Calculated properties

According to r²SCAN+rVV10, BaLa2MnSe5 [I4/mcm] has a calculated band gap of 1.31 eV.

According to the RPA on formation and cohesion (on PBEsol's orbitals), chlorine monofluoride [P2₁/c] has a RPA formation energy of -0.27 eV atom⁻¹ and a cohesive energy in the random-phase approximation of 1.09 eV atom⁻¹.

According to r²SCAN+rVV10, TlCl [P63/mmc] has a cell volume per atom of 39.7 Å3/atom. In the lab, TlCl (Pm-3m) shows a volume of 29.68 Å³/atom (diffraction).

At the DFT-PBE level, KBaBi [P6₃/mmc] shows an E_f of -0.74 eV atom⁻¹.

At the DFT (r2SCAN) level, SiB₄O₈ [R3] shows a mass per unit volume of 1.22 g/cm^3, a decomposition energy (negative if stable) of 56 meV per atom and an atomization energy per atom of 6.61 eV atom⁻¹.

According to r²SCAN+U+rVV10, VCl3 [Fddd] has a calculated band gap of 1.24 eV. In the lab, VCl3 (R-3) shows a band gap of 2.08 eV (film, 1 layer, 4.3 K, scanning tunnelling spectroscopy).

At the r²SCAN+D4 level, PNH2F2 [P21/m] shows a cell volume per atom of 12.4 Å3/atom. As measured, PNH2F2 (P21/c) has a volume of 12.36 Å³/atom (diffraction).

According to hybrid DFT (HSE06), BaSbCl [Pnma] has a calculated band gap of 0.00 eV.

According to DFT (r2SCAN), Ra₂MnReO₆ [R3̄m] has a calculated band gap of 0.00 eV.

According to DFT (r2SCAN), Tb₃Os [P4₂/n] (NM calculation) (remark: 4f levels left out) has a calculated band gap of 0.00 eV.

At the DFT (r2SCAN) level, BaHgO₂ [P6₃/mmc] shows a cell volume per atom of 23.1 Å3/atom. Measurements on BaHgO2 (P6322) find a volume of 20.59 Å³/atom (diffraction).

According to r²SCAN+rVV10, BaCuBi [P63/mmc] has a magnetic moment per atom of 0.00 Bohr magnetons per atom.

According to DFT (r2SCAN), Ta₄Al₃ [P6/mmm] has a magnetic moment per atom of 0.00 Bohr magnetons per atom.

At the DFT (r2SCAN) level, VRe₃C [P6₃/mmc] shows an E_f of -0.17 eV atom⁻¹.

According to DFT (r2SCAN), palmierite-type potassium strontium sulfate has an E_f of -2.23 eV atom⁻¹.

According to DD-r²SCANH with spin-orbit coupling, LiGe₂BN₄ [Pc] has a calculated band gap of 4.97 eV.